First-principles data

orthorhombic GaInSc2N4 (Imm2, no. 44) was studied in r2SCAN, where its volume per atom equals 14.0 Å^3/atom.

Within PBEsol, hexagonal La2O2S (P-3m1, no. 164) is found to have an E_form of -3.25 eV atom⁻¹. As measured, it has a formation enthalpy of -1724 kJ/mol (powder, average of compiled experimental values).

rhombohedral HgAg3Se2 (R32, no. 155) was studied in SCAN (remark: doubtful: it includes the strain energy of another functional's geometry), where its E_form equals 0.00 eV atom⁻¹.

Within r2SCAN+D3(BJ)-ATM, monoclinic C5H5BO4 (P21/c, no. 14) (-2.4% (001) biaxial strain) is found to have a m_e* of 4.51 m₀.

Within HSE06, a sheet of C3NH5Br (remark: doubtful: two programs disagree under PBEsol) is found to have a m_e* of 7.09 m₀.

tetragonal Al5PAs2Sb2 (I-4m2, no. 119) was studied in PET-OMAD-S+D3(BJ) (machine-learned potential), where its c44 equals 43.33 GPa, its Poisson's ratio ν_H in the Hill approximation equals 0.295, its calculated Vickers hardness (empirical relation) equals 4.772 GPa, its polycrystalline longitudinal sound velocity equals 5.296 km/s, its transverse sound velocity v_t of the polycrystalline aggregate equals 2.855 km/s and its θ_D from the mean sound velocity equals 329.2 K.

cubic TlZnAgPd (F-43m, no. 216) was studied in HSE06, where its electronic density of states near the Fermi level (within about 0.2 eV) equals 0.272 states/eV per atom, its ⟨v_F⟩ equals 12.62 10⁵ m/s, its shear modulus (VRH average) equals 9.51 GPa, its VRH-averaged elastic modulus E equals 27.59 GPa, its c11 equals 95.51 GPa and its c12 equals 89.87 GPa.

Within SevenNet-l3i5 (machine-learned potential), orthorhombic CuIrO4 (Cmmm, no. 65) (remark: without LO-TO splitting) is found to have a maximum zone-center phonon frequency (no LO-TO splitting) of 705 1/cm.